First-principles data

Compound & Symmetry & System & Theory & Remark & ω$_{max}$(Γ) [cm⁻¹] & lab value \\
\hline
MgO & Pm-3n & - & PBE & without LO-TO splitting & 671 & MgO (rocksalt, Fm-3m): highest zone-centre phonon 396 cm⁻¹ (single crystal, 300 K, infrared spectroscopic ellipsometry) \\
SiGeN2O & P21 & -1% biaxial strain in the (100) plane & PBEsol & without LO-TO splitting & 992 & - \\
chalcopyrite CuGaSe$_2$ & - & at a pressure of 1 GPa & PBE & without LO-TO splitting & 236 & CuGaSe2 (chalcopyrite, I-42d) at ambient pressure: highest zone-centre phonon 273 cm⁻¹ (single crystal, E mode, Raman) \\
Mg$_2$ZnS$_3$ & P$\bar{3}$m1 & - & PBEsol & without LO-TO splitting & 379 & - \\